DFT results

According to DFT-r2SCAN, CsBO(OH)₂ (P4bm, tetragonal) has a ρ_calc of 3.39 g cm⁻³, an E_compound − E_competing phases of 1 meV atom⁻¹ and a cohesive energy of 4.73 eV per atom. According to DFT-HSE06, HoBiHg₂O₆ (R-3, rhombohedral) (remark: 4f levels left out) has a calculated E_gap of 1.88 eV. At the r²SCAN+rVV10 level, RbNa₂Au₃Bi₂ (P-3m1, trigonal) shows an average volume per atom of 32.7 A^3/atom. According to r²SCAN+rVV10, Y6PtI10 (P-1) has a ρ_calc of 5.29 g cm⁻³, an E_compound − E_competing phases of -12 meV atom⁻¹ and a cohesive energy of 4.26 eV per atom. According to r²SCAN+rVV10, rubidium tin iodide (R3c, rhombohedral) has a calculated Kane energy at the minimum direct band gap of 5.93 eV. At the DFT-r2SCAN level, ScHf₂Sb (I-4, tetragonal) shows an RMS Fermi velocity vF,rms of 1.76 10⁵ m/s. According to DD-r²SCANH with spin-orbit coupling, rubidium triborate (P4₁, tetragonal) has a bandgap difference (lowest direct − fundamental, DD-r2SCANH) of 0.00 eV. According to DFT-r2SCAN, LaRh3B2 (P6/mmm) has a net spin moment of 0.00 Bohr magnetons per atom. At the r²SCAN, static, by perturbation theory level, defect chalcopyrite mercury thiogallate (I-4, tetragonal) shows a static powder d_eff of 21.14 pm/V and a largest static nonlinear optical coefficient d for parallel polarisations of 28.89 pm/V. According to DFT-r2SCAN, Au₂HfIn (Fm-3m, cubic) has an average volume per atom of 19.1 A^3/atom. Experimentally, it has a volume of 17.28 Å³/atom (diffraction). At the rev-vdW-DF2 level, BeHfF₆ (R-3, rhombohedral) shows a formation energy from the elements of -3.57 eV per atom. According to r²SCAN+rVV10, IrSBr (Pmmn) has an average volume per atom of 21.9 A^3/atom.